{"compound": "ZrTi₂C₃", "space_group": "Immm", "method": "DFT (PBEsol)", "volume [Å³/atom]": 10.9}
{"compound": "AuNb", "space_group": "P4/nmm", "method": "DFT (r2SCAN)", "density of states within about 0.2 eV of the Fermi level [states/eV per atom]": 0.816, "mean Fermi velocity [10⁵ m/s]": 4.969}
{"compound": "Al₃PtLu₂", "space_group": "R3̄m", "method": "DFT (r2SCAN)", "resistivity from phonons at 300 K (in the basal plane) [μΩ cm]": 23.45, "resistivity from phonons at 300 K (along c) [μΩ cm]": 16.88, "electron-phonon coupling constant λ": 0.365, "electrons' mean free path at 300 K [nm]": 6.614}
{"compound": "HfCdN₂", "space_group": "R3̄m", "system": "+1.6% equibiaxial strain in (0001)", "method": "PET-OMat-S (machine-learned potential)", "volume [Å³/atom]": 13.2}
{"compound": "Hg₄ZnSSe₄", "space_group": "Imm2", "method": "TASK", "theoretical band gap [eV]": 0.17}
{"compound": "AlZnAsS", "space_group": "R3m", "system": "-1.2% equibiaxial strain in (0001)", "method": "PBEsol+D3(BJ)", "volume [Å³/atom]": 20.2}
{"compound": "BiPtBaO₆", "space_group": "P312", "system": "+1% uniaxial deformation along [112̄0]", "method": "v2-sregTM", "theoretical band gap [eV]": 0.00}
{"compound": "RbHS", "space_group": "P21/m", "method": "PBEsol+D3", "theoretical smallest direct gap [eV]": 3.154}
{"compound": "Sn₂HfSe₆", "space_group": "P3̄m1", "method": "rev-vdW-DF2", "remark": "without LO-TO splitting", "highest zone-center phonon frequency [cm-1]": 247}
{"compound": "LiMg3Sc4Pt4", "space_group": "P-1", "method": "DFT (PBEsol)", "density of states within about 0.4 eV of the Fermi level [states/eV per atom]": 0.607, "shear modulus (Hill average) [GPa]": 36.73, "Young's modulus (Hill average) [GPa]": 98.51, "highest zone-centre vibration of the computed cell [cm⁻¹]": 479.4, "energy of mixing from MgScPt and LiScPt in the Cmcm structure [meV/atom]": 2.351, "Poisson's ratio (Hill average)": 0.341}
{"compound": "Al₃Ga₄N₅As₂", "space_group": "Cm", "method": "mTASK", "theoretical band gap [eV]": 0.00}
{"compound": "PbHfO₃ (lead hafnium oxide)", "space_group": "R3̄", "experiment": "PbHfO3 (perovskite, Pbam): band gap 3.4 eV (optical measurement)", "method": "optB88-vdW", "theoretical band gap [eV]": 2.90}
{"compound": "Sn₃AgEu", "space_group": "I4mm", "method": "PET-OMat-S (machine-learned potential)", "formation energy [eV/atom]": -0.30}
{"compound": "Fr₆S₂IBr", "space_group": "P6̄m2", "method": "DFT (PBEsol)", "remark": "without LO-TO splitting", "highest zone-center phonon frequency [cm-1]": 218}
{"compound": "RbCsIn2Se4", "space_group": "P-6m2", "system": "on the lattice of RbCsSc2Se4", "method": "LDA (VWN)", "theoretical smallest direct gap [eV]": 1.135}
{"compound": "C4BiSbO6", "space_group": "Cm", "method": "rVV10", "formation energy [eV/atom]": -0.96}
{"compound": "Ga₅IrZr₃", "space_group": "P6̄2m", "method": "r2SCAN+SOC", "formation energy [eV/atom]": -0.75}
{"compound": "Sn₇Sb", "space_group": "I4̄2m", "method": "DFT (PBEsol)", "formation energy [eV/atom]": -0.02}
{"compound": "InScLu₂O", "space_group": "P4/mmm", "system": "fixed Y₂ScInO cell", "method": "DFT (PBEsol)", "lowest optical phonon at the zone centre (negative if imaginary) [cm⁻¹]": 100.7}
{"compound": "BiK₂IO₆", "space_group": "Fm3̄m", "method": "DFT (PBEsol)", "remark": "doubtful: two programs disagree under PBEsol", "formation energy [eV/atom]": -1.21}
{"compound": "TiCu₂Ag₂Te₄", "space_group": "I4̄2m", "method": "MACE-MPA-0 (machine-learned potential)", "bulk modulus [GPa]": 38}
{"compound": "ZrTa2W3", "space_group": "P4/mmm", "system": "on the lattice of ZrTa2Nb3", "method": "DFT (PBEsol)", "resistivity times mean free path, ρλ (along c) [10⁻¹⁶ Ω m²]": 14.39}
{"compound": "Sn2SSe3", "space_group": "C2/m", "method": "rVV10", "remark": "without LO-TO splitting", "highest zone-center phonon frequency [cm-1]": 268}
{"compound": "Zn5SSe3Te", "space_group": "R3m", "method": "DFT (r2SCAN)", "hole mass (harmonic mean over directions) [m_e]": 0.320}
{"compound": "GaCuPtMg", "space_group": "F4̄3m", "method": "WC", "density of states within about 0.2 eV of the Fermi level [states/eV per atom]": 0.301, "mean Fermi velocity [10⁵ m/s]": 10.60}
{"compound": "AuLiCl₂", "space_group": "I4̄2d", "system": "fixed LiAgCl₂ cell", "method": "PBE0", "theoretical smallest direct gap [eV]": 3.239}
{"compound": "Cu₂WV", "space_group": "Cmmm", "method": "SevenNet-0 (machine-learned potential)", "remark": "without LO-TO splitting", "highest zone-center phonon frequency [cm-1]": 249}
{"compound": "Cd₃NiO₄", "space_group": "Pmmm", "method": "DFT (r2SCAN)", "density [g/cm³]": 7.902, "mean distance to the nearest neighbour [Å]": 2.233, "lattice constant a [Å]": 3.227, "lattice constant b [Å]": 4.585, "lattice constant c [Å]": 6.533, "mean distance from the Ni site to its 6 nearest neighbours [Å]": 2.207}
{"compound": "SrSiN2", "space_group": "I-42d", "method": "DFT (r2SCAN)", "elastic constant C13 [GPa]": 111.6, "elastic constant C33 [GPa]": 152.9, "elastic constant C44 [GPa]": 98.64, "Poisson's ratio (Hill average)": 0.276, "longitudinal speed of sound in a polycrystal [km/s]": 7.410, "transverse speed of sound in a polycrystal [km/s]": 4.124}
{"compound": "Zn₂CdMgTe₄", "space_group": "P4̄2m", "method": "DFT (r2SCAN)", "static dielectric constant": 9.8}
{"compound": "GeIBr", "space_group": "C2/m", "method": "rVV10", "remark": "without LO-TO splitting", "highest zone-center phonon frequency [cm-1]": 174}
{"compound": "CoMoNb₂", "space_group": "P4/mmm", "method": "hybrid DFT (HSE06)", "theoretical band gap [eV]": 0.00}